{"compound": "KLi2BN2", "space_group": "I4/mmm", "method": "r2SCAN meta-GGA", "remark": "doubtful: two programs disagree under PBEsol", "κL,c(300 K) [W/(m K)]": 3.933}
{"compound": "β-InSe", "space_group": "P63/mmc", "system": "-1% uniaxial strain along [1-100]", "method": "r2SCAN+D3(BJ)", "remark": "without LO-TO splitting", "highest-frequency Γ mode without LO–TO splitting [cm^-1]": 230, "measured": "unstrained InSe (P63/mmc): highest zone-centre phonon = 226.7 cm⁻¹ (single crystal, Raman)"}